First-principles data

Crystal & Space group & Theory & Calculated Eg [eV] & observed \\
\hline
Y6SnS4 & Cmcm & HSE06 & 0.00 & - \\
KCuZrTeS2 & Cmcm & r²SCAN+rVV10 & 0.00 & - \\
cubic Co2IrGa & F-43m, #216 & HSE06 & 0.00 & - \\
TlMnInCl4 & P21/m & HSE06 & 3.74 & - \\
orthorhombic Mn5As4 & Cmc2_1, #36 & r²SCAN & 0.00 & - \\
orthorhombic BaLaInO4 & Pca2_1, #29 & HSE06 & 4.16 & - \\
CoIr3 & R-3m & r²SCAN & 0.00 & - \\
NaPdH2F8 & P-1 & HSE06 & 1.61 & - \\
rhombohedral Rb4Y3SbS8 & R-3m, #166 & r²SCAN+rVV10 & 2.16 & - \\
monoclinic Li2PaTiSe4 & P2/m, #10 & r²SCAN & 0.00 & - \\
monoclinic CsCoRe2O8 & C2/m, #12 & r²SCAN+U & 0.89 & - \\
Ba3Cr2S6 & R-3c & HSE06 & 2.11 & - \\
tetragonal Zr2IrAu & P4/mmm, #123 & r²SCAN & 0.00 & - \\
triclinic C11H11N3O7 & P-1, #2 & r²SCAN+rVV10 & 2.67 & - \\
TaNbSn4 & I4/mcm & r²SCAN & 0.00 & - \\
monoclinic KYFeCl6 & C2, #5 & r²SCAN+U+rVV10 & 3.10 & - \\
tetragonal BaSr3Ti4O12 & I4mm, #107 & HSE06 & 3.34 & Ba0.25Sr0.75TiO3 (alloy, Pm-3m): band gap 3.4 eV (film, UV-vis spectrophotometry) \\
Fr2KLuCl6 & Fm-3m & HSE06 & 6.44 & - \\
C15H10BrFO3S & P-1 & r²SCAN+rVV10 & 3.42 & - \\
monoclinic CsLaCuCl6 & C2, #5 & r²SCAN+rVV10 & 1.39 & - \\
tetragonal Ta3Nb4Ru & P4/mmm, #123 & r²SCAN & 0.00 & - \\
orthorhombic Ca5Ge2As6 & Pbam, #55 & HSE06 & 0.00 & - \\
trigonal Bi4GeS7 & P-3m1, #164 & HSE06 & 1.26 & - \\
orthorhombic CaRu2Ga3 & Cmcm, #63 & r²SCAN & 0.00 & - \\